formula  space group  case  theory  remark  volume [Å³/atom]  measured
TiCrS2  P-3m1  -  MACE-MPA-0 (machine-learned potential)  -  15  -
PdPtSn8  C222  +1.5% uniaxial strain along [100]  PET-MAD-S 1.6 (machine-learned potential)  -  24  -
scheelite-type CaMoO4  I41/a  -  PET-OMat-S (machine-learned potential)  -  13  volume 12.99 Å³/atom (298 K, diffraction)
rhombohedral MoSTe  R3m, rhombohedral  4 GPa  PET-OMAD-S+D3(BJ) (machine-learned potential)  -  18  -
InYAlN3  Cm  -  PBE  -  15  -
hexagonal bismuth chloride (BiCl$_3$)  P6$_3$/m, hexagonal  -  r2SCAN  -  26  BiCl3 (Pna21): volume 27.58 Å³/atom (diffraction)
monoclinic AuNi  C2/m, monoclinic  -  SevenNet-l3i5 (machine-learned potential)  -  15  -
orthorhombic O$_9$Pb$_3$Ti$_2$Zr  Pmm2, orthorhombic  +1.5% [100] uniaxial strain  MACE-MPA-0 (machine-learned potential)  doubtful: it relaxed to a cell whose proportions differ from the given one's by over 8%  15  -
monoclinic Al$_3$Cu$_4$PtRu$_4$  Cm, monoclinic  +1% equibiaxial strain in (001)  MACE-MPA-0 (machine-learned potential)  -  13  -
trigonal Ga$_2$In$_2$SSe$_3$  P3m1, trigonal  -  PET-MAD-S 1.6+D3(BJ) (machine-learned potential)  -  26  -
tetragonal O$_6$PtSr$_2$Te  I4/m, tetragonal  -  MACE-MPA-0 (machine-learned potential)  -  14  -
WCl6  Im-3m  +1% biaxial strain in the (001) plane  r²SCAN+rVV10  -  35  unstrained WCl6 (R-3): volume 25.50 Å³/atom (diffraction)
AlSi2O6  C222  -  MACE-MPA-0 (machine-learned potential)  -  15  -
SrIn2P2  P63/mmc  +1.5% uniaxial strain along [0001]  PBEsol  -  26  unstrained SrIn2P2 (P63/mmc): volume 25.86 Å³/atom (90 K, diffraction)
tetragonal ordered PbSn$_{0.5}$Ge$_{0.5}$  P$\bar{4}$m2, tetragonal  -2% [110] uniaxial strain  LDA  -  32  -
trigonal Al$_3$Co$_2$Ni  P$\bar{3}$m1, trigonal  -  PBE  -  12  -
rhombohedral C$_2$TaW  R$\bar{3}$m, rhombohedral  -  LDA  -  10  -
monoclinic C$_7$Ta$_5$Zr$_2$  C2/m, monoclinic  +1.6% [001] uniaxial strain  MACE-MPA-0 (machine-learned potential)  -  12  -
ZrVWC2  R3m  -1.2% biaxial strain in the (0001) plane  PET-OMat-S (machine-learned potential)  -  12  -
ferroelectric sodium nitrite  -  -  PBEsol  -  13  volume 13.92 Å³/atom (diffraction)
tetragonal Cd$_4$Mg$_3$Te$_8$Zn  I$\bar{4}$m2, tetragonal  -  PBEsol  -  33  -
monoclinic Nb$_3$S$_8$V$_3$  Pm, monoclinic  +2.4% equibiaxial strain in (100)  PBEsol  -  18  -
orthorhombic O$_{10}$RuV$_2$W  Pmn2$_1$, orthorhombic  +3% equibiaxial strain in (001)  PET-OMat-S (machine-learned potential)  -  17  -
monoclinic AsGa$_2$In$_2$Sb$_3$  Pm, monoclinic  -  LDA  -  29  -